DFT results

rhombohedral ordered Ga0.5Al0.5As0.5Sb0.5 (space group R3m, #160), +1% axial strain in the [0001] direction / DFT-LDA / E(ε) − E(0) 0.823 meV per atom / uniaxial stress (+ tensile, − compressive) 1.195 GPa
cubic MnPtSb (space group P-43m, #215) / WC / spin polarization around the Fermi energy 3.95 % / largest local spin magnetic moment μ_spin 3.758 μB [lab value: MnPtSb (F-43m): ordered moment = 4.02 μB (for Mn, XMCD sum rules)]